Computed values

rVV10 run on monoclinic ordered W0.5Mo0.5Te2 [P2_1/m] finished: lattice constant a = 6.391 Å, lattice constant b = 3.562 Å, lattice constant c = 14.20 Å, density = 8.125 g/cm³, mean distance to the nearest neighbour = 2.786 Å, β of the conventional cell = 91.62 °
rVV10 run on monoclinic ordered W0.5Mo0.5O3 [Pm], +2.4% uniaxial strain parallel to [010] finished: lattice constant a = 3.851 Å, lattice constant b = 3.836 Å, lattice constant c = 7.189 Å, density = 6.053 g/cm³, mean distance to the nearest neighbour = 1.800 Å, shortest distance from Mo to its first shell of neighbours = 1.685 Å
DFT (PBEsol) run on tetragonal TiYGe [P4/nmm] finished: lattice constant a = 4.011 Å, lattice constant c = 7.585 Å, density = 5.700 g/cm³, mean distance to the nearest neighbour = 2.795 Å; vs experiment: a = 4.034, c = 7.6 Å (powder X-ray diffraction)
DFT (PBE) run on B27 iron monoboride finished: lattice constant a = 5.410 Å, lattice constant b = 2.946 Å, lattice constant c = 3.995 Å, density = 6.953 g/cm³, mean distance to the nearest neighbour = 1.965 Å, shortest distance from Fe to another atom = 2.137 Å; vs experiment: a = 5.493 Å (polycrystal, XRD, on the paper's own axes), density = 6.75 g/cm³
DFT (PBE) run on rhombohedral PtCo3Si4 [R3] finished: lattice constant a = 6.413 Å, lattice constant c = 7.959 Å, density = 8.509 g/cm³, mean distance to the nearest neighbour = 2.364 Å, shortest distance from Pt to its first shell of neighbours = 2.436 Å, longest distance from Pt to its first shell of neighbours = 2.806 Å
DFT (PBE) run on tetragonal Zr2PbCaO6 [P4/mmm] finished: lattice constant a = 4.158 Å, lattice constant c = 8.326 Å, density = 6.064 g/cm³, mean distance to the nearest neighbour = 2.240 Å
DFT (PBEsol) run on tetragonal GeSc2Te4 [I-4m2] finished: lattice constant a = 5.821 Å, lattice constant c = 11.53 Å, density = 5.719 g/cm³, mean distance to the nearest neighbour = 2.881 Å
PBE+D3(BJ) run on trigonal ordered In0.75Ga0.25Se0.5S0.5 [P3m1], -1.2% isotropic strain within the (0001) plane finished: lattice constant a = 3.832 Å, lattice constant c = 16.38 Å, density = 5.071 g/cm³, mean distance to the nearest neighbour = 2.539 Å, shortest distance from In to its first shell of neighbours = 2.523 Å, longest distance from In to its first shell of neighbours = 2.778 Å
DFT (PBE) run on AuCuO4F2, sheet finished: lattice constant a = 3.980 Å, lattice constant b = 6.678 Å, mean distance to the nearest neighbour = 1.633 Å, height between the outermost atoms = 2.048 Å
DFT (PBEsol) run on vacancy-ordered double perovskite cesium tellurium iodide finished: lattice constant a = 11.61 Å, density = 4.903 g/cm³, mean distance to the nearest neighbour = 3.193 Å, shortest distance from Cs to its first shell of neighbours = 4.104 Å, longest distance from Cs to its first shell of neighbours = 4.104 Å; vs experiment: a = 11.72 Å (cubic), density = 4.83 g/cm³ (K2PtCl6 type, calculated from X-ray cell, X-ray powder diffraction)
DFT (PBE) run on InTe [Fm-3m], at 2 GPa finished: lattice constant a = 6.193 Å, density = 6.779 g/cm³, mean distance to the nearest neighbour = 3.097 Å, shortest distance from In to its first shell of neighbours = 3.097 Å, longest distance from In to its first shell of neighbours = 3.097 Å, change in volume = -4.412 %; vs experiment: InTe (Fm-3m) at ambient pressure: a = 6.177 Å (298 K); InTe (tetragonal, I4/mcm) at ambient pressure: density = 6.29 g/cm³
DFT (PBE) run on tetragonal ordered NiSi0.25Ge0.75 [I4mm] finished: lattice constant a = 4.645 Å, lattice constant c = 9.641 Å, density = 7.677 g/cm³, mean distance to the nearest neighbour = 2.372 Å
DFT (PBEsol) run on MoRu2Co [P-6m2] finished: lattice constant a = 2.691 Å, lattice constant c = 8.404 Å, density = 11.25 g/cm³, mean distance to the nearest neighbour = 2.572 Å
DFT (PBE) run on monoclinic Co2PtPdO4 [P2/m], +2.25% isotropic strain within the (010) plane finished: lattice constant a = 5.069 Å, lattice constant b = 2.804 Å, lattice constant c = 6.324 Å, density = 9.268 g/cm³, mean distance to the nearest neighbour = 1.954 Å, shortest distance from Pd to its first shell of neighbours = 2.066 Å
DFT (PBEsol) run on La2NClI2 [P-4m2] finished: lattice constant a = 4.914 Å, lattice constant c = 7.010 Å, density = 5.701 g/cm³, mean distance to the nearest neighbour = 2.946 Å
DFT (PBE) run on tetragonal SnHfTe4 [I-4] finished: lattice constant a = 6.483 Å, lattice constant c = 11.68 Å, density = 5.463 g/cm³, mean distance to the nearest neighbour = 2.760 Å, shortest distance from Te to its first shell of neighbours = 2.750 Å, longest distance from Te to its first shell of neighbours = 2.810 Å